{"formula": "trigonal Ga₃Fe₂", "sg": "No. 164", "xc": "WC", "calculated band gap [eV]": 0.00}
{"formula": "tetragonal K₃H₂F", "sg": "No. 139", "xc": "HSE06 hybrid DFT", "calculated band gap [eV]": 5.13}
{"formula": "rhombohedral InTlCl₃", "sg": "No. 146", "xc": "DD-r2SCANH", "calculated band gap [eV]": 3.61}
{"formula": "cubic TaC", "case": "-1.5% uniaxial strain along [111]", "xc": "HSE06 hybrid DFT", "calculated band gap [eV]": 0.00}
{"formula": "rhombohedral Bi₂S₂Se", "sg": "No. 166", "xc": "DSH", "calculated band gap [eV]": 1.56}
{"formula": "rhombohedral SnBaRb₂I₆", "sg": "No. 146", "xc": "HSE06 hybrid DFT", "calculated band gap [eV]": 3.56}
{"formula": "tetragonal AlSb", "sg": "No. 136", "case": "on the lattice of GaSb", "xc": "HSE06 hybrid DFT", "calculated band gap [eV]": 1.35, "experiment": "unstrained AlSb (zincblende, F-43m): band gap = 1.6 eV (0 K)"}
{"formula": "Fe2Si", "sg": "P-3m1", "case": "+1.5% shear strain between [0001] and [11-20]", "xc": "HSE12s", "calculated band gap [eV]": 0.00}
{"formula": "orthorhombic LuLaS₃", "sg": "No. 62", "xc": "HSE06 hybrid DFT", "calculated band gap [eV]": 3.38}
{"formula": "Ag2HgSnS3Se", "sg": "Cm", "case": "-2% uniaxial strain along [010]", "xc": "r2SCAN meta-GGA", "calculated band gap [eV]": 0.20}
{"formula": "MgZnO2", "sg": "C2/m", "case": "-3% uniaxial strain along [010], other dimensions held", "xc": "HSEsol", "calculated band gap [eV]": 4.06, "experiment": "Mg0.5Zn0.5O (alloy): band gap = 4.5 eV (film)"}
{"formula": "cubic Y₂BaO₄", "sg": "No. 227", "case": "+1.5% biaxial strain in the (110) plane", "xc": "OFR2", "calculated band gap [eV]": 3.33}
{"formula": "triclinic Al₂IrTi₂", "sg": "No. 2", "xc": "v2-sregTM", "calculated band gap [eV]": 0.00}
{"formula": "tetragonal CuPN₂", "sg": "No. 122", "xc": "r2SCAN meta-GGA", "calculated band gap [eV]": 2.13}
{"formula": "thortveitite-type Sc₂Si₂O₇", "xc": "DD-RSH-CAM", "calculated band gap [eV]": 8.84}
{"formula": "lonsdaleite (C)", "sg": "P63/mmc", "xc": "HSEsol", "calculated band gap [eV]": 4.22, "experiment": "C (diamond, Fd-3m): band gap = 5.4 eV (300 K)"}
{"formula": "monoclinic NiSr₂BaS₄", "sg": "No. 15", "xc": "HSE06 hybrid DFT", "remark": "not the ground state", "calculated band gap [eV]": 1.89}
{"formula": "TiO₂-II", "case": "-1.2% uniaxial strain along [010]", "xc": "HISS", "calculated band gap [eV]": 4.97, "experiment": "TiO2 (Pbcn): band gap = 3.18 eV (powder, nanostructure, valence-loss EELS and UV-VIS diffuse reflectance)"}
{"formula": "rhombohedral PbNiF₆", "sg": "No. 148", "xc": "AK13", "calculated band gap [eV]": 0.85}
{"formula": "orthorhombic SbOF", "sg": "No. 33", "xc": "HSE06+D3(BJ)", "calculated band gap [eV]": 4.67}
{"formula": "CuGaSe2", "sg": "R-3m", "xc": "HSE06 hybrid DFT", "calculated band gap [eV]": 1.01, "experiment": "CuGaSe2 (chalcopyrite, I-42d): band gap = 1.7 eV (direct)"}
{"formula": "Sc2ZnAl3", "sg": "R-3m", "case": "+0.75% biaxial strain in the (0001) plane", "xc": "DFT (PBEsol)", "calculated band gap [eV]": 0.00}
{"formula": "rhombohedral Ga₂NAs", "sg": "No. 160", "case": "at 12 GPa", "xc": "r2SCAN meta-GGA", "calculated band gap [eV]": 0.00}
{"formula": "rhombohedral CuIrBa₂", "sg": "No. 160", "case": "at 1 GPa", "xc": "DFT (PBEsol)", "calculated band gap [eV]": 0.00}